Simulation summary

* Pt5InP in P4/mmm, Ga substituting for P, 1 in 4: PET-MAD-S 1.6 (machine-learned potential) substitution energy 0.12 eV
* YScAl₂N₄ in Pmm2, orthorhombic: PET-MAD-S 1.6 (machine-learned potential) mean atomic volume 10.7 Å³/atom
* ZrCuSi₂ in P4/nmm, tetragonal, As substitutional on Si (4-fold site), -1% biaxial strain in the (001) plane (indexed on the ordered cell), 1 in 16: GGA-PBEsol DOS near EF (about ±0.4 eV) 0.300 states/eV per atom
* Cs₂AgAuO₂ in Fmmm, orthorhombic: r2SCAN+rVV10 Hill shear modulus 10.41 GPa, Young's modulus E in the Hill approximation 27.80 GPa, maximum zone-centre vibrational frequency of the computational cell 544.5 cm⁻¹, ΔE_mix vs. I4/mmm CsAuO and I4/mmm CsAgO -8.524 meV atom⁻¹, VRH Poisson's ratio 0.335, aggregate compressional wave velocity VP 2.567 km/s
* Ga4PAs3 in R3m, (11-20) surface, 8.0 Å film: GGA-PBE E_vac − E_VBM 5.05 eV
* PdAgCu₂ in P4/mmm, tetragonal: GGA-PBE DOS near EF (about ±0.4 eV) 0.304 states/eV per atom
* RbAuO in I4/mmm: GGA-PBEsol a-axis lattice constant 9.872 Å, c 5.801 Å
* TaW in Cmmm, orthorhombic: r2SCAN meta-GGA DOS near EF (about ±0.2 eV) 0.724 states/eV per atom, mean Fermi velocity ⟨vF⟩ 6.564 10⁵ m/s
* GaB₅As₆ in Cm, monoclinic: GFN1-xTB (tight binding) calculated widest gap in the density of states around EF 0.816 eV, calculated energy gap between occupied and unoccupied states 0.816 eV
* SrB₆ in Pm3̄m, cubic, La substitutional on Sr, sublattice concentration 1/8: r2SCAN meta-GGA calculated energy gap between occupied and unoccupied states 0.000 eV
* (101̄0) YF₃ surface in P3̄m1, trigonal, 10.2 Å thick: GGA-PBEsol mean nearest-neighbour distance 2.222 Å, extent of the slab's atomic coordinates along the surface normal 9.030 Å, shortest nearest-neighbor distance 2.163 Å
* ordered InGa₀.₅Al₀.₅S₃ in R3, rhombohedral, Sn substitutional on In (site 1 of 2), sublattice concentration 1/6: PBE0 calculated widest gap in the density of states around EF 1.294 eV, calculated energy gap between occupied and unoccupied states 0.000 eV
* Na5Cl3Br2 in C2/m, (100) surface, 9.1 Å film: HSE06@PBE calculated smallest direct gap 5.568 eV
* Na₂Bi₂SO₃ in Imm2, orthorhombic: GGA-PBE CBM effective mass 0.57 m₀
* AlB2-type MoB₂: PET-OMat-S (machine-learned potential) mean atomic volume 8.8 Å³/atom [measured: volume = 8.36 Å³/atom (diffraction)]
* HfOs in Pm-3m, (110) surface, 6.8 Å film: MACE-MPA-0 (machine-learned potential) surface energy per unit area 2.35 J/m^2
* (111) Co₃Mn surface in Pm3̄m, cubic, 5.9 Å thick: GGA-PBE (remark: doubtful) DOS near EF (about ±0.2 eV) 1.750 states/eV per atom
* ordered GaTe₀.₅Se₀.₅ in P6̄m2, hexagonal, neutral Te vacancy defect, 32-atom host supercell, chemical potentials taken from the elemental phases: MACE-MPA-0+D3(BJ) (machine-learned potential) formation enthalpy 2.06 eV
* Sn2PbSeTe2 in P3m1, (11-20) surface, 4.4 Å film: GGA-PBEsol surface energy per unit area 0.26 J/m^2
* Mg₁₀InAs in Amm2, orthorhombic, Cd substitutional on Mg (site 6 of 7), with 10% cadmium: GGA-PBEsol DOS near EF (about ±0.4 eV) 0.397 states/eV per atom
* SnSi2Ge3 in Imm2: GGA-PBEsol transverse acoustic velocity vT in polycrystalline form 3.183 km/s, θD^el 366.4 K
* NbWS4 in R3m, Sb substituting for Nb, 1 in 4: GFN1-xTB (tight binding) DOS near EF (about ±0.4 eV) 0.371 states/eV per atom
* W₃SSe₅, 2D slab: GGA-PBE formation enthalpy -0.60 eV per atom
* TiO2 in P3121: GGA-PBE a-axis lattice constant 5.749 Å, c 6.317 Å